DFT (PBEsol) gives Sn2PbBaO6 (P4/mmm, No. 123) (+2.4% [100]/[001] shear strain) an energy relative to the unstrained cell of 2.116 meV/atom and a shear stress of 2.039 GPa.

SevenNet-l3i5 (machine-learned potential) predicts that a freestanding sheet of MoS2 (uniaxially strained in-plane by +1.5%, normal to a shortest lattice vector, remaining dimensions unchanged) has a lowest optical phonon at the zone centre (negative if imaginary) of 243.9 cm⁻¹.

WC predicts that Al4CuPt (P4/mmm, No. 123) (at 2.5 gigapascals) has a calculated band gap of 0.0 eV.

DFT-LDA gives CoFe3 (Cmmm, No. 65) a longest distance from Co to its first shell of neighbours of 2.383 Å.

DFT (PBE) predicts that W2MoO9 (Cmmm) has a lattice constant a of 7.460 Å, a lattice constant b of 12.89 Å, a lattice constant c of 3.829 Å, a density of 5.480 g/cm³ and a mean distance to the nearest neighbour of 1.915 Å.

AM05 gives Cu3Au-type Pb3Na a bulk modulus of 33 GPa.

SevenNet-l3i5 (machine-learned potential) predicts that GaAgO2 (P3m1, No. 156) has a formation energy of -0.9 eV/atom.

SevenNet-l3i5+D3(BJ) (machine-learned potential) predicts that Mg2PI (R3m, No. 160) (in the Mg2PBr lattice) has a shear modulus (Hill average) of 10.09 GPa, a Young's modulus (Hill average) of 28.28 GPa, an elastic constant C11 of 82.45 GPa, an elastic constant C12 of 62.63 GPa, an elastic constant C13 of 23.55 GPa and an elastic constant C33 of 64.23 GPa.

DFT (PBEsol) predicts that Cu2Co3 (C2/m, No. 12) (+1.6% biaxial strain parallel to (100)) has a longest distance from Co to its first shell of neighbours of 2.587 Å and a strain normal to the (100) plane of -1.972 %.

r2SCAN meta-GGA gives L10 PdFe (at 2.5 gigapascals) a lowest optical phonon at the zone centre (negative if imaginary) of 172.0 cm⁻¹.

PBE0@PBE predicts that ordered In0.5Ga0.5Se (R3m, No. 160) ([1-100] axis strained by +4.5%, remaining dimensions unchanged) (remark: doubtful: a single step from semilocal orbitals may not be sound here) has a calculated smallest direct gap of 1.024 eV.

DFT-LDA gives Al2InAsP2 (Cm, No. 8) a calculated band gap of 1.4 eV.

Experimentally, SnO2 (rutile, P42/mnm) has a formation enthalpy of -138.8 kcal/mol. MACE-MPA-0+D3(BJ) (machine-learned potential) predicts that SnO2 (P6_422, No. 181) has a formation energy of -1.4 eV/atom.

As measured, SnKAs (P63mc) has an optical gap of 0.65 eV (from a Tauc plot for an indirect gap, at an unstated temperature, by diffuse reflectance). HSE06@PBE gives SnKAs (P6_3mc, No. 186) a calculated band gap of 0.7 eV.

DFT (PBE) predicts that RuNaO2 (R-3m, No. 166) (uniaxial strain ∥ [0001]: -1.5%) (remark: without LO-TO splitting) has a highest zone-center phonon of 464 cm-1.

rev-vdW-DF2 gives WNbAl10 (P312) (-3% uniaxial strain along [0001], other dimensions held) (remark: doubtful) a density of states within about 0.4 eV of the Fermi level of 0.293 states/eV per atom.

GW (G0W0 from PBE) predicts that Al3P2As (P3m1, No. 156) has a calculated smallest direct gap of 3.165 eV.

PBE+D3(BJ) gives MoTaS4 (Pm, No. 6) a density of 6.305 g/cm³, a mean distance to the nearest neighbour of 2.421 Å, a lattice constant a of 5.612 Å, a lattice constant b of 3.237 Å, a lattice constant c of 6.172 Å and a β of the conventional cell of 107.9 °.

DFT (PBE) gives a sheet of WZrS4 (+0.5% uniaxial strain in its plane, at right angles to a shortest lattice vector) a lattice constant a of 3.333 Å, a lattice constant b of 5.953 Å, a mean distance to the nearest neighbour of 2.460 Å, a height between the outermost atoms of 3.202 Å, a shortest distance from S to its first shell of neighbours of 2.442 Å and a longest distance from S to its first shell of neighbours of 2.632 Å.

MACE-MPA-0 (machine-learned potential) predicts that Pb2HfTiO6 (P4/mmm) has an elastic constant C44 of 79.88 GPa.

SCAN predicts that Al3Ga3As2PSb3 (P31m, No. 157) (ordered P31m structure with 33% unlike-atom pairs) (remark: doubtful: it includes the strain energy of another functional's geometry) has a formation energy of -0.3 eV/atom.

MACE-MPA-0 (machine-learned potential) predicts that CoMgGeO4 (Imma, No. 74) (biaxially strained by +1% in the (010) plane, cell otherwise fixed) has an energy relative to the unstrained cell of 2.359 meV/atom and a mean in-plane stress, positive in tension of 3.467 GPa.

DFT (PBE) predicts that WSnO5 (I4mm, No. 107) (at 6 gigapascals) has a calculated smallest direct gap of 2.568 eV.

MACE-MPA-0 (machine-learned potential) gives rock-salt YP a bulk modulus of 93 GPa.